DFT results

Task: estimate the HSE06+D3(BJ) result for HfZrVTe6 (space group No. 8) (moments aligned ferromagnetically).
Answer: magnetization M 0.19 μB/atom

Q: What does r2SCAN+rVV10 give for Ni2S2ClI (space group No. 25)?
A: The formation energy from the elements is -0.54 eV per atom.

Q: What does WC give for Ru2As2TeSe (space group No. 2) (under 4 GPa)?
A: The computed Eg is 0.76 eV.

Task: estimate the r2SCAN result for ScPdNiGa (space group No. 186).
Answer: cell volume per atom 15.7 Å^3/atom

Task: estimate the PBEsol result for BaPb2O3 (space group No. 15) (under 2 GPa).
Answer: median optical transition energy 4.978 eV

Q: What does HSE06 give for PdAgZnAl (space group No. 216)?
A: The c44 is 70.99 GPa and the polycrystalline Poisson's ratio ν (Hill average) is 0.360.

Q: What does vdW-DF-cx give for NiGe2 (nickel digermanide) (space group No. 139) (remark: doubtful: it includes the strain energy of another functional's geometry)?
A: The formation energy from the elements is 0.20 eV per atom.

Q: What does r2SCAN+SOC give for Al4InGaN2 (space group No. 187)?
A: The D(E) averaged from about 0.2 eV below to about 0.2 eV above EF is 0.169 states/eV per atom.

Q: What does r2SCAN give for Au2Cu2SnBi (space group Cmmm) (remark: doubtful)?
A: The ΔE vs. I4mm order is -6.198 meV/atom.

Q: What does rVV10 give for Ti2TaS6 (space group No. 12)?
A: The D(E) averaged from about 0.2 eV below to about 0.2 eV above EF is 0.435 states/eV per atom.

Task: estimate the r2SCAN result for Ba2Ge2AsP3 (space group C2).
Answer: cell volume per atom 26.6 Å^3/atom

Q: What does SCAN give for La2Sb (space group No. 139)?
A: The D(E) averaged from about 0.2 eV below to about 0.2 eV above EF is 1.234 states/eV per atom.

Task: estimate the r2SCAN result for AgCuBi (space group I4/mmm).
Answer: formation energy from the elements 0.14 eV per atom

Task: estimate the rev-vdW-DF2 result for Rh2I5Br (space group No. 8).
Answer: electron effective mass 0.91 m_0

Task: estimate the PBEsol result for Ti5CoZn4 (space group No. 123).
Answer: c33 145.0 GPa, c44 24.24 GPa, polycrystalline Poisson's ratio ν (Hill average) 0.402, polycrystalline longitudinal sound velocity 5.225 km s⁻¹, polycrystalline transverse sound velocity 2.120 km s⁻¹ and Debye temperature ΘD from the average sound velocity 293.5 K

Task: estimate the HSE06 result for ScCuO3 (space group No. 57) (fixed YCuO3 cell).
Answer: computed smallest valence-to-conduction band gap at the same k-point 2.462 eV and median optical transition energy 4.697 eV

Q: What does rMS-RPBEl give for YCrNi4 (space group No. 216)?
A: The magnetization M is 0.93 μB/atom.

Q: What does PBEsol give for FePd2Zn (space group No. 139) (↑↓↑↓ spin order)?
A: The D(E) averaged from about 0.4 eV below to about 0.4 eV above EF is 1.156 states/eV per atom, the largest atomic spin magnetic moment is 2.993 μB and the ΔE vs. the FM-start solution is 189.7 meV per Fe atom.

Task: estimate the r2SCAN result for La2NiPtO6 (space group P21/c) (spins ferromagnetic).
Answer: cell volume per atom 12.5 Å^3/atom

Q: What does r2SCAN give for MgMnPd6 (space group No. 107)?
A: The unit-cell edge length a is 3.921 angstrom, the c-axis lattice parameter is 15.70 angstrom, the crystallographic density Dx is 9.878 g/cc and the average nearest-neighbour interatomic distance is 2.754 angstrom.

Task: estimate the r2SCAN result for Rb2GeBr3Cl2I (space group No. 1).
Answer: direction-averaged hole mass mh (harmonic mean) 0.871 m_0 and median optical transition energy 6.823 eV

Task: estimate the vdW-DF-C09 result for Ba2PdGa3 (space group Fmmm).
Answer: D(E) averaged from about 0.4 eV below to about 0.4 eV above EF 0.688 states/eV per atom

Task: estimate the PBEsol result for CrRhNi2 (space group No. 22) (+1.2% biaxial strain parallel to (001)) (remark: doubtful: it relaxed to a cell whose proportions differ from the given one's by over 8%).
Answer: reflectance at 589 nm 74.57 %, optical constant n at 589 nm 3.519, imaginary refractive index (589 nm) 5.909, optical constant n at 193 nm 0.858 and imaginary refractive index (193 nm) 2.016

Q: What does vdW-DF-C09 give for AgScF4 (space group P4/mmm) (remark: doubtful: it includes the strain energy of another functional's geometry)?
A: The formation energy from the elements is -3.09 eV per atom.

Q: What does r2SCAN+rVV10 give for 1T-titanium diselenide (relaxed at 4 GPa from the octahedral 1T polytype)?
A: The computed Eg is 0.00 eV.
Experiment gives TiSe2 (1T, normal state (1x1x1), P-3m1) at ambient pressure a band gap of 0.07 eV (300 K, earlier equilibrium experiments).

Q: What does PBEsol give for PtCuF4 (space group Immm) (+1.5% uniaxial strain along [100])?
A: The D(E) averaged from about 0.2 eV below to about 0.2 eV above EF is 0.523 states/eV per atom, the spin polarization P close to the Fermi level is -66.51 %, the largest atomic spin magnetic moment is 0.427 μB, the strain energy per atom is 0.514 meV/atom and the uniaxial normal stress (compression negative) is 0.797 GPa.

Task: estimate the SG4 result for YScS (space group No. 129).
Answer: lowest optical phonon frequency at Γ (imaginary shown as negative) 139.4 cm^-1

Task: estimate the PET-OMat-S (machine-learned potential) result for Mn2IrNi3Ga2 (space group P-4m2).
Answer: cell volume per atom 12.6 Å^3/atom

Q: What does MS1 give for NaCl3 (sodium trichloride) (space group No. 166) (-0.5% uniaxial deformation along [1-100]) (remark: doubtful: the cells may differ in a second way, such as a distortion that only some of them made, so their differences needn't come from the stated change)?
A: The computed smallest valence-to-conduction band gap at the same k-point is 3.078 eV.

Task: estimate the MACE-MPA-0 (machine-learned potential) result for Ag3AsO4 (space group R3c) (-0.5% uniaxial strain along [11-20]).
Answer: cell volume per atom 15.5 Å^3/atom
As measured, unstrained Ag3AsO4 (P-43n) has a volume of 14.31 Å³/atom (diffraction).

Q: What does r2SCAN give for NiAs-type VS (space group P63/mmc) (at 2.5 GPa)?
A: The unit-cell edge length a is 3.157 angstrom, the c-axis lattice parameter is 6.051 angstrom, the crystallographic density Dx is 5.276 g/cc, the average nearest-neighbour interatomic distance is 2.369 angstrom, the smallest first-neighbour distance of sulfur is 2.369 angstrom and the longest S bond length in the first coordination shell is 2.369 angstrom.
Experiment gives VS (NiAs type, P63/mmc) at ambient pressure a = 3.34, c = 5.78 Å. Experiment gives VS (hexagonal, P63/mmc) at ambient pressure a density of 4.89 g/cm³ (theoretical density).

Task: estimate the PBEsol result for BaZnPb2 (space group I4/mmm).
Answer: B0 39 GPa